First-principles data

## Bi3K3TeS2Se3 in Cm
DFT (r2SCAN) results
mean atomic volume: 30.5 Å³ per atom

## Pb2Cl5F in I4mm
PET-MAD-S 1.6 (machine-learned potential) results
mean atomic volume: 35.5 Å³ per atom

## Ti4S5O in C2
AM05+U results
computed electronic band gap: 0.00 eV

## InAuHf in F-43m
optB86b-vdW results
me*: 0.30 m0

## W6PtAl in Pm-3
optPBE-vdW results
mean atomic volume: 15.9 Å³ per atom

## ZrO2 in C2/m
PET-OMAD-S (machine-learned potential) results
mean atomic volume: 14.7 Å³ per atom
experimental value: ZrO2 (P21/c): volume 11.72 Å³/atom (diffraction)

## Rb2TeO3 in P321, -0.75% biaxial strain in the (0001) plane
hybrid DFT (HSE06) results
mean atomic volume: 23.4 Å³ per atom
experimental value: unstrained Rb2TeO3 (C2/m): volume 22.73 Å³/atom (diffraction)

## Ti2IrSi2 in Immm
PET-OMat-S (machine-learned potential) results
mean atomic volume: 14.9 Å³ per atom